DFT results

With DFT (PBE), we obtain for fcc Cu a DOS within ~0.2 eV of E_F of 0.307 states/eV per atom and an average v_F of 10.79 10⁵ m/s.

With PBE+D3(BJ), we obtain for Ti4S2Se3Te3 (No. 156) a bulk modulus of 38 GPa.

Calculations on ZrHfGe2O8 (No. 38) with DFT-LDA yield a calculated minimum vertical band gap of 1.056 eV.

With MACE-MPA-0 (machine-learned potential), we obtain for monoclinic MoRb2O4 (uniaxial strain ε = +3% along [100]) a volume per atom of 22.0 Å^3/atom. In experiments on unstrained MoRb2O4 (C2/m), the volume is 20.24 Å³/atom (diffraction).

Calculations on BSnN2Cl (No. 119) with DFT (r2SCAN) yield a volume per atom of 13.4 Å^3/atom.

With DFT (PBE), we obtain for AlGa2P2Sb (No. 44) a hole conductivity effective mass (directional harmonic mean) of 0.161 m_e.

Calculations on LiF (No. 225) with DFT-LDA yield a Poisson's ratio (Voigt–Reuss–Hill average) of 0.211, a longitudinal sound velocity v_l (polycrystalline) of 7.689 km s⁻¹, a transverse sound velocity v_t of the polycrystalline aggregate of 4.653 km s⁻¹ and an elastic-constant Debye temperature T_D of 782.9 K. When it is measured, the Poisson's ratio is 0.225, the longitudinal speed of sound is 7.144 km/s (rock salt, 295 K, adiabatic, Hill average from single-crystal constants, ultrasonic pulse), the transverse speed of sound is 4.29 km/s (298 K) and the Debye temperature is 732 K (measured at about half the Debye temperature).

Calculations on MoSeTe (P-6m2) with HSE06@PBE yield a calculated energy gap of 1.02 eV.

With DFT (PBE), we obtain for ZrTi3O8 (C222) (+2% uniaxial strain along [001], other dimensions held) a calculated minimum vertical band gap of 2.167 eV.

Calculations on MoSnSe4 (P-6m2) with DFT-LDA yield a DOS within ~0.2 eV of E_F of 0.325 states/eV per atom.

Calculations on cubic BaSnO3 (Pm-3m) (started as P4mm) with DFT (PBEsol) yield a polycrystalline shear modulus in the Voigt-Reuss-Hill approximation of 96.65 GPa, a Young's modulus E in the Hill approximation of 238.5 GPa, a stiffness matrix element C11 of 283.2 GPa, a stiffness matrix element C12 of 82.63 GPa and a stiffness matrix element C44 of 94.31 GPa. Experiment gives it a shear modulus of 99.9 GPa (polycrystal, 95% dense, ultrasonic pulse-echo) and a Young's modulus of 244 GPa (ceramic, 298 K, 95% dense).

Calculations on pyrophanite (TiMnO3) (No. 148) with DFT (PBEsol) yield a hole conductivity effective mass (directional harmonic mean) of 2.270 m_e and a max. atomic spin moment m_s of 4.140 Bohr magnetons. In experiments on it, the ordered moment is 4.6 μB (for Mn, neutron diffraction).